DFT results

Experimentally, Ni3Fe (Pm-3m) has a volume of 11.14 Å³/atom (diffraction).
Q: What does revPBE give for L12 Ni3Fe?
A: The volume is 11 Å³/atom.

Q: What does PBE+SOC give for rocksalt hafnium carbide (#225) (uniaxially strained by +1.5% along [001])?
A: The volume is 13 Å³/atom.